Simulation summary

According to DFT-LDA, ordered Sn₀.₂₅Si₀.₇₅C (P-43m) (uniaxial [111] strain of -3.6%) has a V/N of 11.0 Å^3/atom.
According to PET-MAD-S 1.6+D3(BJ) (machine-learned potential), SnCs₂I₆ double perovskite has a V/N of 43.0 Å^3/atom. When it is measured, the volume is 43.67 Å³/atom (293 K, diffraction).